Computed values

r²SCAN gives MnSe (manganese monoselenide) (P6₃/mmc) (parallel spin configuration) (remark: doubtful: it relaxed to a cell whose proportions differ from the given one's by over 8%) a volume of 21 Å³ per atom. Experiment gives MnSe (P63mc) a volume of 24.70 Å³/atom (diffraction).
rev-vdW-DF2 gives SbICl6 (P-421m) a volume of 33 Å³ per atom.
r²SCAN gives CsScS2 (P63/mmc) (at 1.5 GPa) a volume of 25 Å³ per atom.
LDA predicts that Ba2 Ge1 O6 Pb1 (P4/mmm) has a volume of 14 Å³ per atom.
MACE-MPA-0+D3(BJ) (machine-learned potential) predicts that Ag4 Au1 Cu1 Nb2 Te8 (I-4m2) (pressurized to 1.5 GPa) has a volume of 28 Å³ per atom.
r²SCAN predicts that Hf2ZrVN4 (Pmmm) (at 12 GPa) has a volume of 11 Å³ per atom.
GFN1-xTB (tight binding) gives C1 Ge5 Si8 (R3m) ((0001) in-plane biaxial strain of -2%) a volume of 21 Å³ per atom.
HSE03 predicts that Cu2 Pd1 Zn2 (R-3m) has a volume of 13 Å³ per atom.